NiCuIn3 in P3m1
functional: DFT (PBEsol)
remark: doubtful: it includes the strain energy of another functional's geometry
formation energy: -0.10 eV per atom

Au2Bi in P6_3/mmc
functional: PBE+D3
volume: 21.8 Å³ per atom
experiment: Au2Bi (Fd-3m): volume = 20.87 Å³/atom (diffraction)

Rb3HI2 in P4/mmm
functional: PBE+D3(BJ)
lowest optical phonon at the zone centre (negative if imaginary): -59.58 cm⁻¹

Ag5CuSn2 in Pmm2, +3% uniaxial strain along [100]
functional: DFT (PBE)
volume: 18.8 Å³ per atom

PdZnCr4O8 in F-43m
functional: PBE+U
volume: 11.3 Å³ per atom

Li6V2O7 in C2/m
functional: DFT (r2SCAN)
magnetic moment: 0.00 μB per atom

SnGeO4 in P-3m1
functional: GW (G0W0 from PBE)
computed smallest direct gap: 2.818 eV

cubic LaAlO3 in Pm-3m, +3% uniaxial strain along [110]
functional: WC
hole mass (harmonic mean over directions): 0.914 m_e